First-principles data

When cubic Mg3VO4 (space group Pm-3m) is calculated with HSE, the calculated widest gap near the Fermi level is 2.871 eV, the calculated gap between filled and empty levels is 2.871 eV and the largest spin moment on one atom is 2.606 μB.
When orthorhombic CsBr3 (space group Pnma) is calculated with MS-PBEl, the calculated widest gap near the Fermi level is 2.847 eV and the calculated gap between filled and empty levels is 2.847 eV.
When triclinic Ga5Al2As2Sb5 (space group P1) is calculated with HSE12, the calculated widest gap near the Fermi level is 1.083 eV and the calculated gap between filled and empty levels is 1.083 eV.
When rhombohedral TiSi5C6 (space group R3) is calculated with DD-RSH-CAM, the calculated widest gap near the Fermi level is 2.942 eV and the calculated gap between filled and empty levels is 2.942 eV.
We ran HISS on a Cu dopant on a Mg site (site 1 of 3) in monoclinic Mg3Ga2SnO8 (space group Cm) (substitution level 1/6) and found that its calculated widest gap near the Fermi level is 4.259 eV, its calculated gap between filled and empty levels is 4.259 eV, its net spin moment of the cell is 1 μB and its largest spin moment on one atom is 0.823 μB.
When a Mo dopant on a Zn site in sphalerite (ZnS) (substitution level 1/16) is calculated with sX-LDA, the calculated widest gap near the Fermi level is 2.053 eV and the calculated gap between filled and empty levels is 1.067 eV. Experimentally, undoped ZnS (zincblende, F-43m) has a band gap of 3.68 eV (300 K).
When a neutral S-on-In antisite (site 8 of 8) in monoclinic In8Te3Se3S2 (space group Pm) (simulation box of 32 atoms) is calculated with DD-r²SCANH (remark: doubtful), the calculated widest gap near the Fermi level is 0.773 eV.
When a nanosheet of As2O3 is calculated with WC, the calculated widest gap near the Fermi level is 3.819 eV and the calculated gap between filled and empty levels is 3.819 eV.
We ran HSE on a neutral vacant C site (3-fold site) in tetragonal CaC4O4 (space group I4_1/amd) (simulation box of 36 atoms) and found that its calculated widest gap near the Fermi level is 3.281 eV, its calculated gap between filled and empty levels is 3.281 eV, its net spin moment of the cell is 2 μB and its largest spin moment on one atom is 0.711 μB.
When Br substituting for Cl in Hg3As2Cl2 (space group P-1) (1 in 10) is calculated with r²SCAN+D4+SOC, the calculated widest gap near the Fermi level is 1.092 eV and the calculated gap between filled and empty levels is 1.092 eV.
When LiNbO3-type LiTaO3 is calculated with GGA-PBEsol, the calculated widest gap near the Fermi level is 3.702 eV and the calculated gap between filled and empty levels is 3.702 eV. In experiments on it, the optical gap is 4.64 eV (single crystal, optical absorption).
When hexagonal SnW2MoS8 (space group P-6m2) is calculated with HSE06+D3(BJ), the calculated widest gap near the Fermi level is 0.539 eV and the calculated gap between filled and empty levels is 0.539 eV.
We ran rSCAN on Te substituting for P in pyrite-type PtP2 (space group Pa-3) (1 in 32) (remark: doubtful: the k-points may have missed a band edge, or a crossing of bands) and found that its calculated widest gap near the Fermi level is 1.206 eV.
When Hf4ZrS9Se (space group P3m1) is calculated with HSE06+D3(BJ), the calculated widest gap near the Fermi level is 1.151 eV and the calculated gap between filled and empty levels is 1.151 eV.
When a Rh dopant on a Ti site in ilmenite-type ZnTiO3 (space group R-3) (substitution level 1/8) is calculated with HSE, the calculated widest gap near the Fermi level is 1.897 eV, the calculated gap between filled and empty levels is 1.734 eV, the net spin moment of the cell is 1 μB and the largest spin moment on one atom is 0.718 μB. In the lab, undoped ZnTiO3 (R-3) shows a band gap of 3.1 eV.
We ran HSE on a neutral vacant O site (2-fold site) in rhombohedral Ba2SrV2O8 (space group R-3m) (simulation box of 26 atoms) (remark: doubtful: the cell's symmetry or starting geometry may have kept it from a lower structure) and found that its calculated widest gap near the Fermi level is 2.860 eV and its calculated gap between filled and empty levels is 2.260 eV.
When a neutral vacant Ge site in a sheet of AlGeTe3 (simulation box of 40 atoms) is calculated with HSEsol, the calculated widest gap near the Fermi level is 0.827 eV and the largest spin moment on one atom is 0.146 μB.
When an In dopant on a Ca site in CaO (substitution level 1/27) is calculated with HSEsol, the calculated widest gap near the Fermi level is 3.384 eV, the calculated gap between filled and empty levels is 1.036 eV, the net spin moment of the cell is 1 μB and the largest spin moment on one atom is 0.274 μB. Experiment gives undoped CaO (Fm-3m) a band gap of 6.9 eV (direct, from optical data).
When a Sb dopant on a N site (site 1 of 2) in monoclinic Al6N2P3As (space group Cm) (substitution level 1/6) is calculated with HISS, the calculated widest gap near the Fermi level is 1.375 eV and the calculated gap between filled and empty levels is 1.375 eV.
We ran N12-SX on Cs substituting for Rb in RbKCuAs (space group P21/m) (1 in 8) and found that its calculated widest gap near the Fermi level is 1.718 eV and its calculated gap between filled and empty levels is 1.718 eV.
When a neutral vacant O site in hexagonal Ba2Mg2Sb2O (space group P6_3/mmc) (simulation box of 42 atoms) is calculated with TASK (remark: doubtful), the calculated widest gap near the Fermi level is 0.997 eV.
When cubic MgO2 is calculated with HSE, the calculated widest gap near the Fermi level is 6.353 eV and the calculated gap between filled and empty levels is 6.353 eV. Experiment gives MgO2 (Pa-3) an optical gap of 4.41 eV (nanostructure, UV-Vis absorption).
We ran r²SCAN0+SOC on a Br dopant on an I site (next to 1 In, 3 K and 2 Na) in monoclinic K2NaInI4 (space group P2/m) (with 4.17% bromine) and found that its calculated widest gap near the Fermi level is 4.287 eV and its calculated gap between filled and empty levels is 4.287 eV.
When chalcopyrite ZnSnAs2 (space group I-42d) is calculated with HISS, the calculated widest gap near the Fermi level is 1.128 eV and the calculated gap between filled and empty levels is 1.128 eV. When it is measured, the band gap is 0.73 eV (chalcopyrite, 300 K).